Calculated properties

According to r²SCAN+rVV10, Zn2Al2PN5 in P1 has a V/N of 10 Å^3/atom.
According to PBEsol+DMFT at 600 K, paramagnetic, RhVO4 in Cmmm (double counting: following, bands: pbesol, kelvin: 600) has a PM-state E_gap (DMFT) of 0.0 eV, a maximum persistent local magnetic moment along one axis in the paramagnetic state (DMFT) of 0.06 μ_B and a maximum root-mean-square z component of the instantaneous local moment in DMFT of 1.33 μ_B.
At the r2SCAN level, Fe6PdCuAl8 in P4/mmm shows a magnetic moment per atom of 0.3 μB per atom.
At the r2SCAN level, MoPO4·H2O in C2/c shows a B0 of 73 GPa.
At the r2SCAN level, BaAl2Ge in C2/m shows a mass density of 4.27 g/cm^3, an energy relative to competing phases of 36 meV/atom, a cohesive energy of 3.70 eV/atom and a DOS(EF) of 0.31 per eV per atom.
At the r2SCAN level, Fe3TiN4 in I-42m shows a mass density of 5.01 g/cm^3, an energy relative to competing phases of 61 meV/atom, a cohesive energy of 5.27 eV/atom and a DOS(EF) of 0.38 per eV per atom.
At the r2SCAN level, Y2Zn2TaN5 in P21/m shows an E_form of -1.2 eV/atom.
According to r²SCAN+rVV10, Th2SbON(0 0 1) surface in I-4m2 has a specific surface energy of 1.4 J m⁻².
According to r²SCAN+rVV10, PtAlCrSe4 in Imma has a V/N of 22 Å^3/atom.
At the r2SCAN level, Mg3GePo4 in Pm-3m shows a rigidity modulus of 29 GPa and a Young's modulus (Y) of 73 GPa.
At the r2SCAN level, LaPd6Si3 in Cmcm shows an E_form of -0.8 eV/atom.
At the r2SCAN level, MgSiN2 in R-3m shows a mass density of 3.98 g/cm^3, an energy relative to competing phases of 291 meV/atom and a cohesive energy of 5.07 eV/atom. In experiments on MgSiN2 (Pna21), the density is 3.12 g/cm³ (X-ray density, X-ray powder diffraction).
According to r2SCAN, K2Mn3AlGe4 in P4/nmm has a B0 of 51 GPa.
According to r2SCAN, NaIn3(0 0 1) surface in Pnma has a specific surface energy of 0.5 J m⁻².
According to r²SCAN+DMFT at 600 K with a fixed double counting, paramagnetic, Ti2NbCr3Ge3 in Amm2 (double counting: fixed, bands: r2scan, kelvin: 600) has a PM-state E_gap (DMFT) of 0.0 eV, a maximum persistent local magnetic moment along one axis in the paramagnetic state (DMFT) of 1.27 μ_B and a maximum root-mean-square z component of the instantaneous local moment in DMFT of 2.36 μ_B.
At the r2SCAN level, TiV2C(1 1 2) surface in P4/nmm shows a specific surface energy of 2.4 J m⁻².
At the r2SCAN level, rock-salt BaSe (nonmagnetic calculation) shows a V/N of 37 Å^3/atom. Experimentally, BaSe (Fm-3m) has a volume of 35.94 Å³/atom (diffraction).
According to r²SCANh, Mg2TaN3 in Fddd has an E_form of -1.3 eV/atom.
According to r2SCAN, Sr4CaSi2 in C2/m has a V/N of 35 Å^3/atom.
At the r²SCAN+rVV10 level, MnFeSe2I in I-42d shows a V/N of 27 Å^3/atom.
According to HSE06, CsCoO2 in P212121 has a V/N of 18 Å^3/atom.
At the r²SCAN+U level, SrCuAs in P63/mmc shows a magnetic moment per atom of 0.0 μB per atom.
According to r²SCAN+U, Cu2Mn(PO4)2 in P-1 has a rigidity modulus of 39 GPa and a Young's modulus (Y) of 102 GPa.
According to r2SCAN, CaMo4Au2 in Cmmm has a magnetic moment per atom of 0.0 μB per atom.